| Compound | Space group | System | Functional | Remark | Result | experiment |
|---|---|---|---|---|---|---|
| Ca2OTe | P4/nmm | - | DFT-HSE06 | - | calculated Eg 2.79 eV | - |
| Li3PO4 | I-42m | - | optB86b-vdW | doubtful | directionally averaged hole effective mass (harmonic mean) 8.101 m0 | - |
| BaGaSiF | P4/nmm | - | DFT-PBEsol | doubtful | mean density of states in a window of roughly ±0.2 eV centred on EF 0.113 states/eV per atom | - |
| IrCuGa4 | P4/mmm | - | DFT-PBEsol | - | basal-plane ρλ 8.485 10⁻¹⁶ Ω m²; c-axis resistivity–mean free path product 9.585 10⁻¹⁶ Ω m²; Poisson's ratio (Hill) 0.401; vL (polycrystal) 4.024 km/s; aggregate shear-wave velocity VS 1.638 km/s; Debye temperature from elastic constants 217.6 K | - |
| Y4Si2N | I4/mmm | - | DFT-PBEsol | without LO-TO splitting | ω_max(Γ) 509 cm⁻¹ | - |
| Mg2CdZnO4 | P4mm | -3% biaxial strain in the (001) plane | DFT-PBEsol | - | strain energy 8.473 meV atom⁻¹; half-trace of the in-plane stress tensor (compression negative) -3.300 GPa | - |
| Mg3SSe2 | Immm | +2% biaxial strain in the (001) plane | DFT-HSE06 | - | calculated Eg 2.82 eV | - |
| CaMg3Se4 | Cm | -2.4% uniaxial strain along [010] | DFT-PBEsol | without LO-TO splitting | ω_max(Γ) 303 cm⁻¹ | - |
| NdTeF | Cmme | - | N12 | - | max. atomic spin moment ms 3.146 Bohr magnetons | - |
| GaAl3N3As | P3m1 | - | DFT-HSE06 | - | softest optical mode frequency at q = 0 (negative if unstable) 68.61 cm⁻¹ | - |
| Mg3Hg3Se5Te | P3m1 | - | PBEsol+SOC | doubtful: the gap is so narrow that the bands may be crossed or inverted | calculated Eg 0.11 eV | - |
| AlSiS3 | P-31m | - | rev-vdW-DF2 | without LO-TO splitting | ω_max(Γ) 605 cm⁻¹ | - |
| BaZnBO3F | P-6 | - | r2SCAN+D3(BJ)-ATM | - | softest optical mode frequency at q = 0 (negative if unstable) 121.5 cm⁻¹; average high-frequency dielectric constant 2.907; polarization-averaged long-wavelength refractive index 1.705; extraordinary minus ordinary refractive index -0.044 | - |
| AlBNP | Pmc21 | - | r2SCAN0 | - | calculated direct gap Eg,dir 2.783 eV | - |
| Ca2MgO3 | P-3m1 | - | RPA@r2SCAN | - | formation energy -3.10 eV per atom | - |
| rock-salt GaTe | Fm-3m | - | DFT (LDA) | - | mean density of states in a window of roughly ±0.2 eV centred on EF 0.379 states/eV per atom; average Fermi velocity 12.01 10⁵ m/s | - |
| K2PbHgCl6 | R3 | - | LAK | - | atomic volume 31.1 A^3/atom | - |
| RuIrNiAl3 | P3m1 | - | BLYP | - | mean density of states in a window of roughly ±0.2 eV centred on EF 0.495 states/eV per atom | - |
| CaZnO2 | Cmcm | - | DFT-HSE06 | - | formation energy -2.19 eV per atom | - |
| ordered Zn0.5Cd0.25Hg0.25S0.75Se0.25 | Amm2 | +1.5% equibiaxial strain in (100) | DFT-r2SCAN | - | calculated direct gap Eg,dir 0.826 eV | - |
| ordered Ba2ZnAs1.5P0.5 | Cm | - | DFT-PBEsol | doubtful | static dielectric constant κ 23.7 | - |
| YNbN2 | P63/mmc | +4.5% (0001) biaxial strain, out-of-plane dimension fixed | HISS | - | calculated direct gap Eg,dir 1.097 eV; strain energy 89.14 meV atom⁻¹; half-trace of the in-plane stress tensor (compression negative) 24.25 GPa | - |
| MoPdZn2 | P4/mmm | lattice fixed to that of NbPdZn2 | rVV10 | doubtful: it relaxed to a cell whose proportions differ from the given one's by over 8% | mean density of states in a window of roughly ±0.2 eV centred on EF 0.562 states/eV per atom; average Fermi velocity 4.711 10⁵ m/s | - |
| CuAgZnSnS4 | I-4 | - | DFT-r2SCAN | without LO-TO splitting | ω_max(Γ) 335 cm⁻¹ | - |
| K2HgSnSe4 | I-42m | - | DFT-r2SCAN | - | static dielectric constant κ 10.8 | - |
| SrSn5Te6 | C2/m | - | DFT-PBEsol | - | formation energy -0.51 eV per atom | - |
| Rb2Zn2OSeS | Cm | - | DFT-r2SCAN | - | directionally averaged hole effective mass (harmonic mean) 0.753 m0; Γ-point frequency of the computational cell's topmost phonon branch 652.3 cm⁻¹; energy of mixing ΔE_mix (reference states: Rb2Zn2OS2 and Rb2Zn2OSe2, both in space group C2/m) 4.591 meV atom⁻¹ | - |
| LuScS2BrCl | Pmm2 | - | HSE06+D3 | - | atomic volume 26.5 A^3/atom | - |
| Pb2PtS6 | C2/m | - | r2SCAN+rVV10 | without LO-TO splitting | ω_max(Γ) 336 cm⁻¹ | - |
| β-TeO3 | - | -1% equibiaxial strain in (0001) | DFT-HSE06 | - | atomic volume 11.3 A^3/atom | unstrained TeO3 (R-3c): volume 11.27 Å³/atom (diffraction) |
| Cu2SiO3 | Cmc21 | +1.6% (100) biaxial strain, out-of-plane dimension fixed | r2SCAN+D3(BJ) | - | softest optical mode frequency at q = 0 (negative if unstable) 58.24 cm⁻¹ | - |
| TiWCN | Pmn21 | - | DFT-r2SCAN | - | ρ_calc 10.55 g/cc; mean nearest-neighbour (NN) spacing 2.146 angstrom; a-axis lattice constant 2.887 angstrom; unit-cell edge length b 5.569 angstrom; unit-cell parameter c 5.043 angstrom; mean bond length between the Ti site and its 6 nearest neighbours 2.187 angstrom | - |